SevenNet-l3i5 (machine-learned potential) run on ZnCa₂N₂ (#139) finished: atomic volume = 16 Å^3/atom [experimental value: volume = 16.26 Å³/atom (diffraction)]
r2SCAN+D3(BJ) run on InSb₂S₄Cl (#12) finished: atomic volume = 24 Å^3/atom [experimental value: volume = 24.32 Å³/atom (293 K, diffraction)]